Simulation summary

orthorhombic CaMgRh<sub>2</sub>N<sub>2</sub> (#69) was studied in GGA-PBEsol, where its formation enthalpy equals -0.45 eV per atom. Within GGA-PBEsol, YZn2Si2 (C2/m) is found to have a formation enthalpy of -0.40 eV per atom. As measured, unstrained GaAs (F-43m) has a volume of 22.59 Å³/atom (diffraction). WZ GaAs (-1.5% biaxial strain in the (11-20) plane) was studied in GGA-PBEsol, where its atomic volume equals 22.5 Å³ per atom. orthorhombic CsCuSe (#63) was studied in LDA, where its formation enthalpy equals -0.68 eV per atom. Within PET-MAD-S 1.6 (machine-learned potential), tetragonal SrBrCl (#123) (2 + 2 superlattice) is found to have an atomic volume of 31.1 Å³ per atom. Within r²SCAN, monoclinic RhCu<sub>2</sub> (#12) is found to have a mean density of states in a window of roughly ±0.2 eV centred on E<sub>F</sub> of 1.198 states/eV per atom, an arithmetic mean of the Voigt and Reuss shear moduli of 55.08 GPa, a Young's modulus (Voigt–Reuss–Hill average) of 151.0 GPa, a Poisson's ratio (Hill) of 0.371, a speed of sound (longitudinal, polycrystalline) of 5.108 km s⁻¹ and an aggregate shear-wave velocity V<sub>S</sub> of 2.313 km s⁻¹. BeZn2Se2Te (P3m1) was studied in PBEsol on HSE06 bands with spin–orbit coupling, where its 300 K electron mobility averaged over x, y and z equals 740.9 cm²/(V s), its electron mobility perpendicular to the c axis at 300 K equals 729.5 cm²/(V s), its μ<sub>n</sub> (∥ c, T = 300 K) equals 763.8 cm²/(V s), its 300 K hole mobility μ<sub>p</sub>, avg. over crystal directions equals 126.7 cm²/(V s), its hole mobility perpendicular to the c axis at 300 K equals 175.9 cm²/(V s) and its hole mobility along the c axis at 300 K equals 28.08 cm²/(V s). Within G0W0+BSE, monoclinic ZrMo<sub>2</sub>O<sub>8</sub> (#15) (+2% uniaxial strain along [100]) is found to have a ground-state direct-exciton binding energy of 0.915 eV, a lowest bright exciton energy of 4.161 eV and a RI at 589 nm (incl. excitons) of 2.304. trigonal CsLiCdO<sub>2</sub> (#156) was studied in GGA-PBEsol (remark: without LO-TO splitting), where its highest phonon wavenumber at q = 0 (without LO–TO splitting) equals 488 cm⁻¹. B-V<sub>2</sub>O<sub>5</sub> (#15) (+1.5% shear strain between [001] and [010]) was studied in PET-MAD-S 1.6+D3(BJ) (machine-learned potential), where its elastic strain energy equals 0.396 meV atom⁻¹ and its τ equals 0.762 GPa. Within N12, rhombohedral Ni<sub>2</sub>Ge<sub>2</sub>STe<sub>3</sub> (#160) is found to have an atomic volume of 21.6 Å³ per atom. rhombohedral Hf<sub>2</sub>ZnGa<sub>3</sub> (#166) was studied in PET-MAD-S 1.6 (machine-learned potential), where its arithmetic mean of the Voigt and Reuss shear moduli equals 79.32 GPa, its Young's modulus (Voigt–Reuss–Hill average) equals 191.9 GPa, its elastic tensor component C<sub>11</sub> equals 205.4 GPa, its elastic tensor component C<sub>12</sub> equals 44.56 GPa, its elastic tensor component C<sub>13</sub> equals 65.03 GPa and its elastic tensor component C<sub>33</sub> equals 237.4 GPa. trigonal Mg<sub>2</sub>Y<sub>2</sub>LuIn (#164) (+1.5% biaxial strain in the (0001) plane) was studied in r²SCAN, where its perpendicular strain ε<sub>⊥</sub> along the (0001) normal equals -0.339 %. TiCuGa2 (P4/mmm) was studied in PET-OMAD-S (machine-learned potential), where its elastic tensor component C<sub>44</sub> equals 57.94 GPa, its Poisson's ratio (Hill) equals 0.287, its speed of sound (longitudinal, polycrystalline) equals 5.035 km s⁻¹, its aggregate shear-wave velocity V<sub>S</sub> equals 2.751 km s⁻¹ and its Debye temperature from elastic constants equals 378.7 K. Within GGA-PBEsol, tetragonal Ti<sub>3</sub>Pt<sub>3</sub>Ge<sub>2</sub>Sn (#119) (remark: doubtful) is found to have a total (electronic + ionic) dielectric constant of 24.7. rhombohedral Ge<sub>4</sub>SF<sub>6</sub> (#146) (at 6 GPa) was studied in HSE06+D3(BJ) (remark: doubtful: it relaxed to a cell whose proportions differ from the given one's by over 8%), where its calculated VBM–CBM gap equals 3.70 eV. Within PET-MAD-S 1.6 (machine-learned potential), tetragonal RhPdZnAl (#99) (+3% uniaxial strain along [110]) is found to have an elastic strain energy of 7.577 meV atom⁻¹ and a uniaxial tensile stress (negative in compression) of 6.073 GPa. Within GGA-PBEsol, orthorhombic Sn<sub>4</sub>N (#65) is found to have an atomic volume of 22.4 Å³ per atom. orthorhombic MgCd<sub>5</sub>Se<sub>6</sub> (#21) was studied in r²SCAN, where its atomic volume equals 28.4 Å³ per atom. Measurements on Au4Al (P213) find a volume of 16.59 Å³/atom (diffraction). Within r²SCAN, orthorhombic Au<sub>4</sub>Al (#65) is found to have an atomic volume of 18.1 Å³ per atom. tetragonal TiCuAl<sub>2</sub> (#119) was studied in GGA-PBEsol, where its bulk modulus B equals 120 GPa. antiperovskite Gd<sub>3</sub>AlC (-3.6% biaxial strain in the (001) plane) was studied in GGA-PBEsol, where its mean density of states in a window of roughly ±0.2 eV centred on E<sub>F</sub> equals 0.509 states/eV per atom, its spin polarization ratio near the Fermi energy equals -21.00 %, its highest spin moment of any atom equals 6.945 μB, its elastic strain energy equals 34.64 meV atom⁻¹ and its average in-plane stress (tensile positive) equals -7.112 GPa. Within LDA, rhombohedral MgCdZn<sub>5</sub>O<sub>7</sub> (#160) is found to have a directional harmonic mean hole mass ⟨1/m<sub>h</sub>*⟩⁻¹ of 0.857 m₀. orthorhombic Pb<sub>3</sub>MgSeTe<sub>3</sub> (#38) was studied in HSE06, where its mass density equals 7.168 g/cc, its mean distance to the closest neighbouring atom equals 2.936 Å, its length of lattice vector a equals 4.467 Å, its cell parameter along the b axis equals 12.43 Å, its c-axis length equals 9.242 Å and its average of the 4 shortest interatomic distances from the Mg site equals 2.815 Å. cubic LiMgPdSn (#216) was studied in r²SCAN, where its intrinsic resistivity at 300 K equals 8.3 micro-ohm cm. When MgGeO3 (R-3) is measured, the bulk modulus is 195 GPa (ilmenite, powder, isothermal, diamond anvil cell XRD). ilmenite-type MgGeO<sub>3</sub> (#148) was studied in GGA-PBEsol, where its bulk modulus B equals 178 GPa. Within r2SCAN+D3(BJ), VGe3S8 (Immm) (remark: not the ground state; doubtful) is found to have a calculated VBM–CBM gap of 0.00 eV. Within r²SCAN, TiTaC2 (P-3m1) is found to have a phonon contribution to the basal-plane electrical resistivity at 300 K of 28.55 micro-ohm cm, a phonon-limited resistivity along the c axis at 300 K of 25.71 micro-ohm cm, an electron-phonon coupling parameter of 0.659 and a conduction-electron mean free path at 300 K of 5.306 nm. Within HSE06, hexagonal KBeSb (#187) is found to have a calculated VBM–CBM gap of 1.30 eV. Within LDA, tetragonal AgAlTe<sub>2</sub> (#115) is found to have an elastic tensor component C<sub>13</sub> of 48.36 GPa, an elastic tensor component C<sub>33</sub> of 74.17 GPa, an elastic tensor component C<sub>44</sub> of 23.12 GPa, a Poisson's ratio (Hill) of 0.359, a speed of sound (longitudinal, polycrystalline) of 3.768 km s⁻¹ and an aggregate shear-wave velocity V<sub>S</sub> of 1.769 km s⁻¹. orthorhombic Mo<sub>2</sub>AsP (#26) was studied in PET-OMAD-S (machine-learned potential), where its arithmetic mean of the Voigt and Reuss shear moduli equals 93.82 GPa, its Young's modulus (Voigt–Reuss–Hill average) equals 241.3 GPa, its Poisson's ratio (Hill) equals 0.286, its speed of sound (longitudinal, polycrystalline) equals 6.170 km s⁻¹, its aggregate shear-wave velocity V<sub>S</sub> equals 3.379 km s⁻¹ and its Debye temperature from elastic constants equals 454.4 K. tetragonal LaNiSn (#129) was studied in LDA (remark: doubtful: it includes the strain energy of another functional's geometry), where its formation enthalpy equals -0.32 eV per atom.